* FeLiNbSn (F-43m): DFT-PBEsol bulk elastic modulus 157 GPa
* S6Sn5 (C2/m): DFT-PBEsol bulk elastic modulus 24 GPa
* Sr2ZnPBi (P21/m): DFT-PBEsol bulk elastic modulus 34 GPa
* Ag5In2Sn2 (P-1): SevenNet-l3i5 (machine-learned potential) (remark: doubtful: it relaxed to a cell whose proportions differ from the given one's by over 8%) bulk elastic modulus 57 GPa
* CoNi5 (P4/mmm): DFT-PBEsol bulk elastic modulus 234 GPa
* Al7Fe9In5 (P1): PET-OMat-S (machine-learned potential) bulk elastic modulus 104 GPa
* Ru8Sc2Ta5V (I4/mmm): DFT-PBEsol bulk elastic modulus 241 GPa
* AlCaCuZn (R3m): DFT-PBEsol bulk elastic modulus 57 GPa
* Br4CsF4Rb3 (Amm2): DFT-r2SCAN bulk elastic modulus 22 GPa
* MgAl2O4 (Cmcm): DFT-r2SCAN bulk elastic modulus 221 GPa [experiment: bulk modulus = 204 GPa (powder, X-ray diffraction in a helium-loaded diamond anvil cell)]
* Ge2Mg3 (P43212): MACE-MPA-0 (machine-learned potential) (remark: doubtful: it relaxed to a cell whose proportions differ from the given one's by over 8%) bulk elastic modulus 44 GPa
* RbScPo2 (R-3m): DFT-HSE06 bulk elastic modulus 28 GPa
* Hf2Mg3N6Zr (C2/m): DFT-PBEsol bulk elastic modulus 194 GPa
* Al4SeS3Cl4 (P3m1): PET-MAD-S 1.6+D3(BJ) (machine-learned potential) bulk elastic modulus 29 GPa
* Cd4Se2Te3Zn (Imm2): Stillinger-Weber (force field) bulk elastic modulus 48 GPa
* GaGeSe (C2/m): r²SCAN+D3(BJ) bulk elastic modulus 37 GPa